Calculated properties

When BaRhO6I [P312] (at 5 GPa) is calculated with TASK, the effective mass of electrons is 1.37 m0.
We ran MACE-MPA-0 (machine-learned potential) on LaLuCu2O6 [R32, rhombohedral] (at 12 GPa) and found that its cell volume per atom is 10.6 A^3/atom.
We ran r2SCAN meta-GGA on YNiAl4Si2 [R-3m, rhombohedral] and found that its formation enthalpy is -0.50 eV/atom.
When Pb3HgS4 [P1, triclinic] is calculated with MS-PBEl, the effective mass of electrons is 0.29 m0.
We ran r²SCAN+D3(BJ) on C7H9NO2S [P1, triclinic] and found that its cell volume per atom is 9.4 A^3/atom. Measurements on it find a volume of 10.14 Å³/atom (295 K, diffraction).
When SrCuSb [P4/nmm, tetragonal] is calculated with HSE06 hybrid DFT, the calculated E_g is 0.00 eV.
When Y6WO12 [R-3, rhombohedral] (+1% [0001] uniaxial strain) is calculated with TASK (remark: doubtful), the effective mass of electrons is 7.53 m0.
We ran DFT (PBEsol) on V2InO6 [C2/m] (+0.75% biaxial strain in the (001) plane) and found that its net spin moment is 0.11 Bohr magnetons per atom.
We ran SevenNet-l3i5 (machine-learned potential) on MgZrNi [P-62m, hexagonal] (remark: doubtful: it relaxed to a cell whose proportions differ from the given one's by over 8%) and found that its elastic constant C44 is 47.08 GPa, its Poisson's ratio (Hill) is 0.410, its polycrystalline longitudinal sound velocity is 4.962 km s⁻¹, its polycrystalline transverse sound velocity is 1.938 km s⁻¹ and its Debye temperature from elastic constants is 253.1 K.
When Ruddlesden-Popper distrontium stannate [I4/mmm, tetragonal] is calculated with vdW-DF-C09, the calculated lowest direct bandgap is 2.794 eV. In the lab, Sr2SnO4 (Cmce) shows an optical gap of 4.6 eV (roughly, at an unstated temperature, by optical absorption).
When ordered Sb2S1.5SeTe0.5 [P3m1, trigonal] is calculated with MVS, the calculated lowest direct bandgap is 0.753 eV.
When antimonous chloride (SbCl3) [P-31m, trigonal] is calculated with rVV10, the elastic constant C33 is 18.89 GPa, the elastic constant C44 is 4.30 GPa and the Poisson's ratio (Hill) is 0.307.